When Ca2F2S in No. 164 is calculated with HSE06, the calculated band gap is 4.7 eV.

We ran HSE06 on Ga2Ge2La in No. 164 and found that its calculated band gap is 0.0 eV.

When Al3AsGa2P4 in No. 44 (+2.4% biaxial strain in the (010) plane, other dimensions held) is calculated with r2SCAN, the calculated band gap is 1.8 eV.

We ran vdW-DF-cx on O4WZn in No. 88 and found that its calculated band gap is 1.9 eV.

When SrAuSi3 in Fmm2 is calculated with HSE12+SOC, the calculated band gap is 0.0 eV. As measured, SrAuSi3 (I4mm) has a band gap of 0 eV (a metal, no gap).

When Ti4GePN2 in P-6m2 (on the lattice of V4GePN2) is calculated with PBEsol, the calculated band gap is 0.0 eV.

When AlRuTi in No. 107 is calculated with HSE12, the calculated band gap is 0.0 eV.

When PdZn7 in No. 225 is calculated with r2SCAN, the calculated band gap is 0.0 eV.

When C2NaSe2 in No. 12 is calculated with evGW0@r2SCAN, the calculated band gap is 2.0 eV.

When AuSiY in No. 186 is calculated with HISS+SOC, the calculated band gap is 0.0 eV.

When CaIn2La4N2Sr in No. 139 (+3.6% uniaxial strain along [110]) is calculated with HSE06, the calculated band gap is 0.0 eV.

We ran HSE06 on Bi3In4Sb in No. 215 and found that its calculated band gap is 0.0 eV.

We ran CAM-B3LYP on Ge2LaNbO8 in No. 82 and found that its calculated band gap is 7.4 eV.

We ran PBE0-1/3 on AgBiBr2Cl4Fr2 in No. 139 and found that its calculated band gap is 3.8 eV.

We ran DD-PBE0 on Al3As2Sb in No. 119 (+0.75% biaxial strain in the (110) plane) and found that its calculated band gap is 1.6 eV.

We ran HSE06 on SnPtO4 in Fdd2 and found that its calculated band gap is 2.6 eV.

We ran HSE06+D3(BJ) on rhombohedral Sb2Te3 and found that its calculated band gap is 0.2 eV. In the lab, it shows a band gap of 0.3 eV (rhombohedral).

We ran HISS on Au2BaInS4 in No. 23 and found that its calculated band gap is 0.0 eV.

We ran HSE06 on Ag2Ga2SSeTe2 in No. 5 (+1% biaxial strain in the (001) plane, other dimensions held) and found that its calculated band gap is 1.4 eV.

When fluorite-type Cl2Sr (-2.4% biaxial strain in the (111) plane) is calculated with HSE06, the calculated band gap is 6.5 eV. When unstrained Cl2Sr (Fm-3m) is measured, the band gap is 7.5 eV (Cl K and L2).

We ran HSE06 on Sc6YN7 in I4/mmm and found that its calculated band gap is 0.9 eV.

When CdCrF6In in No. 149 is calculated with CAM-B3LYP, the calculated band gap is 7.1 eV.

When CaAuAgGe2 in I-4m2 (on the lattice of CaAuCuGe2) is calculated with HISS+SOC, the calculated band gap is 0.0 eV.

We ran r2SCAN on AuLuSSrTe2 in No. 63 and found that its calculated band gap is 1.1 eV.